First-principles data

| compound | symmetry | case | functional | result | lab value |
|---|---|---|---|---|---|
| niobium monoxide | P-6m2, no. 187 | - | SCAN | volume 11.4 Å^3/atom | NbO (Pm-3m): volume 12.44 Å³/atom (diffraction) |
| NaLiV2Se3S | C2/m | +3% biaxial strain in the (001) plane, other dimensions held | HSE06 | mean nearest-neighbor separation 2.534 Å; shortest bond length from V to its first coordination sphere 2.374 Å; distance from vanadium to the furthest atom in its first coordination sphere 2.522 Å | - |
| ordered Ti2Sn0.5Si0.5C | P-6m2, no. 187 | -0.5% uniaxial strain along [11-20] | PBEsol | calculated electronic band gap 0.00 eV | - |
| TiMoReSe6 | P3m1 | - | r²SCAN+rVV10 | density of states N(E) averaged over approximately EF ± 0.2 eV 0.371 states/eV per atom; maximum site-projected spin moment 0.650 Bohr magnetons | - |
| MgMnSe2 | P-4m2, no. 115 | at 6 GPa | LDA | volume 22.7 Å^3/atom | - |
| C6H14Cl2N2O2Zn | P-1 | at 6 GPa | rVV10 | average electron effective mass 3.05 m₀ | - |
| AuGaSSe | P3m1, no. 156 | - | r²SCAN+D3(BJ) | volume 22.4 Å^3/atom | - |
| InBN2 | P3m1, no. 156 | - | QSGW | calculated electronic band gap 2.26 eV | - |
| zinc oxide | P3m1, no. 156 | -1.2% uniaxial strain along [11-20] | r²SCAN | direction-averaged hole mass mh (harmonic mean) 0.593 m₀; 50th-percentile optical transition energy 7.990 eV; strain energy 0.594 meV/atom; σ_uniaxial (tensile > 0) -1.349 GPa | unstrained ZnO (P63mc): hole mass 0.59 m_e (overall value) |
| ordered ZnSiP1.5Sb0.5 | C2, no. 5 | - | r²SCAN | average electron effective mass 0.30 m₀ | - |
| AgAlS2O8 | C2/m, no. 12 | - | PBEsol | calculated electronic band gap 3.31 eV | - |
| In2Ga5P7 | R3m, no. 160 | - | PBEsol | volume 21.6 Å^3/atom | - |